{"formula": "scandium orthoaluminate", "sg": "I4/mcm, tetragonal", "xc": "PBE", "V/N [Å³/atom]": 9.6, "expt.": "ScAlO3 (Pnma): volume 9.30 Å³/atom (diffraction)"}
{"formula": "Mn2Fe2CoNi3", "sg": "P4mm, tetragonal", "xc": "PBEsol", "V/N [Å³/atom]": 10.4}
{"formula": "CdZnO2", "sg": "P3m1", "xc": "SevenNet-0 (machine-learned potential)", "V/N [Å³/atom]": 14.6}
{"formula": "Nb3W4Mo", "sg": "Cmm2, orthorhombic", "case": "-1% biaxial strain in the (001) plane", "xc": "PBE", "V/N [Å³/atom]": 16.6}
{"formula": "HfZrO4", "sg": "P-4m2", "xc": "r2SCAN", "V/N [Å³/atom]": 11.1}
{"formula": "HfZrGe2O8", "sg": "I-4", "case": "-1.5% biaxial strain in the (001) plane", "xc": "PBE", "V/N [Å³/atom]": 10.5}
{"formula": "Mo4S3Se5", "sg": "P3m1", "xc": "PBE+D3(BJ)", "V/N [Å³/atom]": 18.8}
{"formula": "CaF2-type cobalt disilicide", "case": "-1% biaxial strain in the (001) plane", "xc": "LDA", "V/N [Å³/atom]": 12.2, "expt.": "unstrained CoSi2 (Fm-3m): volume 12.87 Å³/atom (diffraction)"}
{"formula": "Ru3Ga", "sg": "I4/mmm", "xc": "PET-OMat-S (machine-learned potential)", "V/N [Å³/atom]": 14.0}
{"formula": "ordered In0.25Ga0.75Se0.25S0.75", "sg": "P3m1, trigonal", "case": "-2% uniaxial strain along [0001]", "xc": "optB88-vdW", "V/N [Å³/atom]": 24.3}
{"formula": "MoSTe", "sg": "R3m, rhombohedral", "case": "-1% uniaxial strain along [1-100]", "xc": "PET-OMat-S+D3(BJ) (machine-learned potential)", "V/N [Å³/atom]": 19.9}
{"formula": "B2 TiPt", "xc": "PBEsol", "V/N [Å³/atom]": 15.5, "expt.": "volume 16.26 Å³/atom (diffraction)"}
{"formula": "TaTiNb2Cu4", "sg": "P4mm, tetragonal", "case": "at 16 GPa", "xc": "r2SCAN", "V/N [Å³/atom]": 13.6}
{"formula": "TiVO4", "sg": "Cmmm, orthorhombic", "xc": "BLYP", "V/N [Å³/atom]": 10.7}
{"formula": "ordered TiS1.25Se0.75", "sg": "P3m1, trigonal", "case": "P3m1 order with 10% unlike pairs", "xc": "GFN1-xTB (tight binding)", "remark": "doubtful: it relaxed to a cell whose proportions differ from the given one's by over 8%", "V/N [Å³/atom]": 17.8}
{"formula": "Ga2AlSb3", "sg": "Imm2, orthorhombic", "xc": "PET-OMat-S (machine-learned potential)", "V/N [Å³/atom]": 30.1}
{"formula": "LuNi2Ga2C", "sg": "I4/mmm, tetragonal", "xc": "PBE", "V/N [Å³/atom]": 15.0}
{"formula": "SnSi4C", "sg": "P3m1, trigonal", "case": "+0.8% biaxial strain in the (0001) plane", "xc": "r2SCAN", "V/N [Å³/atom]": 19.0}
{"formula": "ZrNbTi2Si4", "sg": "Pmmm, orthorhombic", "case": "at 2.5 GPa", "xc": "r2SCAN", "V/N [Å³/atom]": 15.4}
{"formula": "YNbO4", "sg": "P-1", "xc": "SevenNet-0 (machine-learned potential)", "V/N [Å³/atom]": 12.9, "expt.": "YNbO4 (C2/c): volume 12.36 Å³/atom (diffraction)"}
{"formula": "Sr4ReCrO8", "sg": "P4/mmm, tetragonal", "xc": "PBE+U", "V/N [Å³/atom]": 14.1}
{"formula": "NaCuTa2O6", "sg": "R3, rhombohedral", "case": "at 2 GPa", "xc": "PET-OMAD-S+D3(BJ) (machine-learned potential)", "V/N [Å³/atom]": 11.0}
{"formula": "LaBN2", "sg": "P-1, triclinic", "case": "+1.5% biaxial strain in the (010) plane", "xc": "MACE-MPA-0 (machine-learned potential)", "V/N [Å³/atom]": 13.2, "expt.": "unstrained LaBN2 (P-1): volume 12.64 Å³/atom (diffraction)"}
{"formula": "ordered Ta0.5Nb0.5WS4", "sg": "P-6m2, hexagonal", "xc": "rev-vdW-DF2", "V/N [Å³/atom]": 18.7}